Simulation summary

Experimentally, RbBi2 (Fd-3m) has a = 9.601 Å (C15 Cu2Mg type). When RbBi2 (Fd-3m) is calculated with vdW-DF3-opt2, the lattice constant a is 9.555 Å.
Experimentally, MnAs (P63/mmc) has a = 3.71, c = 5.69 Å (NiAs type). When α-MnAs (P63/mmc) is calculated with BEEF-vdW, the lattice constant a is 3.755 Å and the lattice constant c is 5.588 Å.
As measured, MnPtGa (P63/mmc) has a = 4.331, c = 5.574 Å (300 K, neutron powder diffraction). We ran MS2 on hexagonal MnPtGa (P63/mmc) and found that its lattice constant a is 4.306 Å and its lattice constant c is 5.479 Å.
Experimentally, Mg2SiO4 (Pnma) has a = 10.19, b = 5.978, c = 4.753 Å (diffraction, on the paper's own axes). We ran BLYP on forsterite (Mg2SiO4) and found that its lattice constant a is 10.398 Å, its lattice constant b is 6.078 Å and its lattice constant c is 4.824 Å.
Experimentally, SbSeI (Pnma) has a = 8.698, b = 4.127, c = 10.412 Å (diffraction, on the paper's own axes). We ran BLYP on SbSeI (Pnma) (remark: it relaxed far from the starting structure) and found that its lattice constant a is 11.148 Å, its lattice constant b is 4.356 Å and its lattice constant c is 13.399 Å.
Measurements on ZrCoSb (F-43m) find a = 6.068 Å (half-Heusler). When half-Heusler ZrCoSb (F-43m) is calculated with MS2, the lattice constant a is 6.040 Å.
When Co2MnSi (Fm-3m) is measured, a = 5.645 Å. We ran HSE06+D3 on Heusler Co2MnSi and found that its lattice constant a is 5.529 Å.
In the lab, IrSi3 (P63mc) shows a = 4.35, c = 6.63 Å (hexagonal). We ran RPBE on IrSi3 (P63mc) and found that its lattice constant a is 4.801 Å and its lattice constant c is 6.460 Å.
Measurements on LiInTe2 (I-42d) find a = 6.419, c = 12.486 Å (tetragonal). We ran BEEF-vdW on chalcopyrite LiInTe2 (I-42d) and found that its lattice constant a is 6.572 Å and its lattice constant c is 12.933 Å.
Experimentally, Pt2Ge (P-62m) has a = 6.68, c = 3.53 Å (Fe2P type). When Fe2P-type Pt2Ge is calculated with SCAN, the lattice constant a is 6.687 Å and the lattice constant c is 3.519 Å.
When YInO3 (P63cm) is measured, a = 6.26, c = 12.249 Å (hexagonal YMnO3 type). When YInO3 (P63cm) is calculated with HSE06+D3, the lattice constant a is 6.229 Å and the lattice constant c is 12.175 Å.
Measurements on Na3VB6O13 (P212121) find a = 7.736, b = 10.188, c = 12.57 Å (273 K, diffraction, on the paper's own axes). When Na3VB6O13 (P212121) is calculated with RPBE (remark: it relaxed far from the starting structure), the lattice constant a is 7.885 Å, the lattice constant b is 10.472 Å and the lattice constant c is 13.257 Å.
When Cs3As (P63cm) is measured, a = 10.783, c = 11.147 Å (single crystal, 293 K, single-crystal X-ray diffraction). When Cs3As (P63cm) is calculated with BEEF-vdW, the lattice constant a is 11.255 Å and the lattice constant c is 11.575 Å.
Experimentally, ZrGeO4 (I41/a) has a = 4.871, c = 10.57 Å (scheelite). We ran LAK on ZrGeO4 (I41/a) and found that its lattice constant a is 4.909 Å and its lattice constant c is 10.730 Å.
Experimentally, ZrB12 (Fm-3m) has a = 7.408 Å (cubic). When ZrB12 (Fm-3m) is calculated with r²SCAN0, the lattice constant a is 7.365 Å.
Experimentally, LaPd3 (Pm-3m) has a = 4.225 Å (diffraction). We ran r²SCAN+D3 on L12 LaPd3 (Pm-3m) and found that its lattice constant a is 4.172 Å.